Simulation summary

With r²SCAN, we obtain for the (11-1) monoclinic Pt3Si surface (C2/m) a surface energy of 1.59 J m-2.

Calculations on hexagonal NRuV2 (P63/mmc) with r²SCAN yield a volume per atom of 11.1 Å3/atom.

With r²SCAN, we obtain for BaCdS2 (Pnma) a formation energy per atom of -1.62 eV per atom.

With r²SCAN, we obtain for hexagonal Al9BaFe2 (P6/mmm) a theoretical bandgap of 0.00 eV. Experimentally, Al9BaFe2 (P6/mmm) has a band gap of 0 eV (hexagonal Al9BaFe2 type, metallic, no gap).

Calculations on orthorhombic AsScSe (Pnma) with r²SCAN yield a net magnetic moment μ of 0.00 μ_B/atom.

With r²SCAN+rVV10, against HSE06's band edges, we obtain for an As interstitial in carbon dioxide-I a donor CTL below the CB minimum of 5.56 eV, an acceptor ionization energy ΔEA from the valence band edge of 6.11 eV and a deepest defect energy level (above the VBM or below the CBM, whichever is closer) of 3.18 eV.

Calculations on V2WCr (Fm-3m) with r²SCAN yield a B0 of 167 GPa.

With r²SCAN, we obtain for the (10-13) surface of In2HfF6 (P-3m1) (remark: perhaps lowered by a distortion) a surface energy of 0.12 J m-2.

With the study of adsorption in HSE06+D4 (starting from r²SCAN+rVV10's structures), we obtain for the (001) monoclinic S3SbSc surface (P21/m) a HSE06+D4 adsorption energy of oxygen of 2.06 eV, a HSE06+D4 adsorption energy of sulfur of 0.77 eV and a ΔE_O* − ΔE_S* at the HSE06-D4 level of 1.293 eV.

With r²SCAN, we obtain for M-neodymium tantalate a volumetric mass density of 8.11 g/cc and an energy above the convex hull of competing phases of -61 meV atom⁻¹.

Calculations on the (110) half-Heusler MgNiSb surface (spin-paired calculation) with r²SCAN+rVV10 yield a surface energy of 1.27 J m-2.

Calculations on chalcopyrite copper gallium sulfide (I-42d) with r²SCAN, for its lowest face yield a surface energy γ of 0.54 J m-2 and an ionization potential of the surface of 5.49 eV.

Calculations on triclinic Ge4S3Se (P-1) with r²SCAN yield a volume per atom of 22.8 Å3/atom.

Calculations on orthorhombic DyNiSn4 (Cmmm) with r²SCAN yield a volumetric mass density of 8.34 g/cc, an energy above the convex hull of competing phases of 55 meV atom⁻¹ and a total DOS at the Fermi energy of 0.37 per eV per atom.

With HSE06, we obtain for orthorhombic AgGaMgSe3 (C2221) a theoretical smallest valence-to-conduction band separation at the same k-point of 1.99 eV, a volumetric mass density of 4.76 g/cc and an energy above the convex hull of competing phases of 7 meV atom⁻¹.

With HSE06, we obtain for monoclinic H2Na3O6Os (P21/m) a theoretical smallest valence-to-conduction band separation at the same k-point of 2.23 eV.

Calculations on the (120) monoclinic Ga2NpRu surface (P21/m) with r²SCAN yield a surface energy of 1.17 J m-2.

Calculations on monoclinic Hf5O2 (C2/c) with r²SCAN+rVV10 yield a B0 of 172 GPa.

Calculations on orthorhombic Ga5Y3 (Pnma) with r²SCAN+rVV10 yield a net magnetic moment μ of 0.00 μ_B/atom.

With r²SCAN, we obtain for rhombohedral Gd2NiRu3 (R-3m) a volume per atom of 17.2 Å3/atom.

With HSE06, we obtain for zircon-type samarium vanadate a volumetric mass density of 5.25 g/cc and an energy above the convex hull of competing phases of -239 meV atom⁻¹.

Calculations on a neutral Fe vacancy in ErFeIr (Imma) (Fe-rich) with r²SCAN yield a formation enthalpy of 1.96 eV.

Calculations on the (010) orthorhombic CdMg2Se2Te surface (Cmc21) with r²SCAN (remark: on (010), next to Cd and Te) yield a DFT-r2SCAN reaction barrier for H2 dissociation starting from the free molecule and clean surface of 1.304 eV, a r2SCAN E_act for H2_ads dissociation of 1.41 eV, a r2SCAN transition-state energy for H2 dissociation of 1.30 eV and an adsorption energy ΔE_ads of H2 dissociated into neighboring fragments, calculated with r2SCAN of 1.05 eV.

With r²SCAN, we obtain for hexagonal N2TeZr2 (P63/mmc) a net magnetic moment μ of 0.00 μ_B/atom.

With r²SCAN+rVV10, we obtain for the (211) A15 AuNb3 surface a vacuum work function of 4.13 eV.

Calculations on orthorhombic MnPd2 (Pnma) with r²SCAN yield a volumetric mass density of 9.98 g/cc, an energy above the convex hull of competing phases of -14 meV atom⁻¹, an energy of cohesion of 4.26 eV per atom and a total DOS at the Fermi energy of 0.20 per eV per atom.

Calculations on monoclinic InO9V3 (C2/c) (ion: Cu, by: interstitial, directions: 1) with r²SCAN (on a learned potential's structures, which DFT didn't relax again where its forces were small, with any size correction from that potential's own relaxations) yield a lowest energy barrier for long-range migration of interstitial Cu of 0.425 eV.

With HSE06 with spin-orbit coupling where it matters, at 300 K, we obtain for tetragonal BCu2InSe4 (I-4) a valence-band DOS effective mass md* from HSE06 of 0.73 m0.

With r²SCAN+U+rVV10, we obtain for the (0001) surface of O1-NiO2 (P-3m1) (no spin) a surface energy of 0.20 J m-2.

Calculations on triclinic Al6In17LaO36 (P1) with r²SCAN yield a volume per atom of 12.0 Å3/atom.

With r²SCAN, we obtain for orthorhombic B6Ni12Sc (Cmc21) an elongation of the Wulff shape of 1.01, a flatness of the Wulff construction of 1.001, an area fraction of the dominant facet family in the Wulff shape of 15 %, a weighted surface energy of the Wulff shape of 2.28 J m-2, an E_f of a 5 nm nanoparticle of -0.181 eV per atom and an equilibrium crystal shape (ECS) sphericity Ψ of 0.97.

With r²SCAN, we obtain for orthorhombic GeHoPt (Pnma) a formation energy per atom of -1.25 eV per atom.